DFT results

Calculations on TiHf₂NbO₈ [No. 35] with MACE-MPA-0 (machine-learned potential) yield a mean atomic volume of 12 Å^3/atom.
With PBE, we obtain for rock-salt scandium monophosphide a mean atomic volume of 19 Å^3/atom. Measurements on it find a volume of 18.74 Å³/atom (diffraction).
Calculations on CdZnO2 [Cm] (P1 order with 54% unlike pairs) with MACE-MPA-0 (machine-learned potential) yield a mean atomic volume of 15 Å^3/atom.
With PET-MAD-S 1.6+D3(BJ) (machine-learned potential), we obtain for SnSSe [No. 156] a mean atomic volume of 24 Å^3/atom.
With r2SCAN, we obtain for CaMg2Bi2 [P-3m1] (-0.5% uniaxial strain along [1-100]) a mean atomic volume of 30 Å^3/atom. When unstrained CaMg2Bi2 (P-3m1) is measured, the volume is 29.76 Å³/atom (diffraction).
With Vashishta (force field), we obtain for zinc-blende indium monophosphide (under biaxial strain of +2% in the (001) plane) a mean atomic volume of 26 Å^3/atom. Experimentally, unstrained InP (F-43m) has a volume of 25.27 Å³/atom (diffraction).
Calculations on CaHgC₂O₆ [No. 148] with PBEsol yield a mean atomic volume of 12 Å^3/atom.
With PET-MAD-S 1.6 (machine-learned potential), we obtain for BeCd₂HgTe₄ [No. 6] (under biaxial strain of +1.5% in the (010) plane) a mean atomic volume of 32 Å^3/atom.
Calculations on t-elemental selenium (-1.5% [112̄0] uniaxial strain) with r2SCAN+rVV10 (remark: doubtful: it relaxed to a cell whose proportions differ from the given one's by over 8%) yield a mean atomic volume of 27 Å^3/atom. In the lab, unstrained Se (P3121) shows a volume of 26.10 Å³/atom (diffraction).
Calculations on cubic argentous oxide with RPBE yield a mean atomic volume of 20 Å^3/atom. Experiment gives it a volume of 17.98 Å³/atom (diffraction).
With PBEsol, we obtain for Ba2BiPbS6 [C2/m] a mean atomic volume of 28 Å^3/atom.
Calculations on Li₂SrTa₂Te₇ [No. 139] with r2SCAN yield a mean atomic volume of 29 Å^3/atom.
With r2SCAN, we obtain for B2 ScAl [No. 221] (under biaxial strain of -2.4% in the (001) plane) a mean atomic volume of 19 Å^3/atom.
With PET-OMat-S (machine-learned potential), we obtain for BaSrNiWO₆ [No. 216] a mean atomic volume of 13 Å^3/atom.
With LDA, we obtain for ReSTe [No. 160] a mean atomic volume of 20 Å^3/atom. Experiment gives ReSTe (F-43m) a volume of 21.11 Å³/atom (296 K, diffraction).
With PBE, we obtain for magnesium monosulfide [No. 156] a mean atomic volume of 23 Å^3/atom. Measurements on MgS (Fm-3m) find a volume of 17.61 Å³/atom (diffraction).
With PET-MAD-S 1.6 (machine-learned potential), we obtain for ordered Ni₂Ge₀.₅Si₀.₅ [No. 187] a mean atomic volume of 11 Å^3/atom.
With LDA, we obtain for CoRuPt₂Ni₄ [No. 47] a mean atomic volume of 12 Å^3/atom.
Calculations on ordered Sn₀.₁₂₅Si₀.₃₇₅Ge₀.₅ [No. 38] (under biaxial strain of +1.2% in the (010) plane) with PBE yield a mean atomic volume of 24 Å^3/atom.
With PW91, we obtain for BeY₃PS₄ [No. 215] (under biaxial strain of -4.5% in the (001) plane) a mean atomic volume of 22 Å^3/atom.
Calculations on InAlSe3 [P63/mmc] with PBEsol yield a mean atomic volume of 25 Å^3/atom.
Calculations on Ta2Nb3P5 [C2/m] with r2SCAN yield a mean atomic volume of 16 Å^3/atom.
With r2SCAN+D3(BJ)+SOC, we obtain for ordered W₀.₅Mo₀.₅S₂ [No. 164] a mean atomic volume of 18 Å^3/atom.
Calculations on SbB₂N₃ [No. 12] with rev-vdW-DF2 yield a mean atomic volume of 12 Å^3/atom.
With PET-MAD-S 1.6 (machine-learned potential), we obtain for Sc₈AlInN₁₀ [No. 10] (under biaxial strain of +1.5% in the (001) plane) a mean atomic volume of 11 Å^3/atom.
With MACE-MPA-0 (machine-learned potential), we obtain for Ru₄Pt₂NiAl₇ [No. 99] (-1.6% [110] uniaxial strain) a mean atomic volume of 14 Å^3/atom.
Calculations on InGaTe3 [R32] with PBEsol yield a mean atomic volume of 30 Å^3/atom.
With GFN1-xTB (tight binding), we obtain for Ga₆Al₂P₇As [No. 156] a mean atomic volume of 22 Å^3/atom.
Calculations on Sc₂PbHfO₆ [No. 31] with MACE-MPA-0 (machine-learned potential) yield a mean atomic volume of 13 Å^3/atom.
With BLYP, we obtain for alpha-trilithium nitride (-0.5% [0001] uniaxial strain) a mean atomic volume of 11 Å^3/atom. Experiment gives unstrained Li3N (P6/mmm) a volume of 11.36 Å³/atom (diffraction).
Calculations on Cd₄HgS₂Te₃ [No. 8] (under biaxial strain of -2% in the (100) plane) with PBE yield a mean atomic volume of 31 Å^3/atom.
With MACE-MPA-0+D3(BJ) (machine-learned potential), we obtain for GaAlAsSb [No. 156] (under biaxial strain of -2% in the (0001) plane) a mean atomic volume of 25 Å^3/atom.